Within PBEsol+D3(BJ), MgHg2S3 (Cc) (uniaxially strained by -1.2% along [010]) is found to have a calculated band gap of 0.85 eV.
C3H12AlN (R3m) (at a pressure of 3 GPa) was studied in r2SCAN+D3(BJ), where its volume equals 7.8 Å³/atom.
Within MACE-MPA-0 (machine-learned potential), hcp yttrium is found to have a shear modulus (Hill average) of 23.68 GPa, a Young's modulus (Hill average) of 60.03 GPa, a Poisson's ratio (Hill average) of 0.268, a longitudinal speed of sound in a polycrystal of 4.050 km/s, a transverse speed of sound in a polycrystal of 2.281 km/s and an elastic Debye temperature of 236.9 K. In the lab, Y (P63/mmc) shows a shear modulus of 25.5 GPa (α), a Young's modulus of 66 GPa, a Poisson's ratio of 0.243 (α), a longitudinal speed of sound of 4280 m/s, or 4.28 km/s (α), a transverse speed of sound of 2.4 km/s and a Debye temperature of 240 K (compiled low-temperature limit).
Within PBEsol, VPtAl (P6_3/mmc) (with the lattice vectors of MnPtAl) is found to have an elastic constant C13 of 124.9 GPa, an elastic constant C33 of 274.4 GPa, an elastic constant C44 of 24.50 GPa, a largest spin moment on one atom of 0.181 μB and a Poisson's ratio (Hill average) of 0.379.
Within vdW-DF-cx, NbAu2Co (P4/mmm) (with the lattice vectors of NbIr2Co) is found to have a net magnetic moment of 0.00 μB/atom.
Within r2SCAN, Li2SnGeO4 (Cm) is found to have a formation energy of -1.90 eV/atom.
CI3F3Si (C2/m) (at 3 GPa) was studied in rVV10, where its calculated band gap equals 2.15 eV.
Within rev-vdW-DF2, nitrogen (C222_1) (remark: doubtful: two programs disagree under rev-vdW-DF2) is found to have a volume of 20.6 Å³/atom.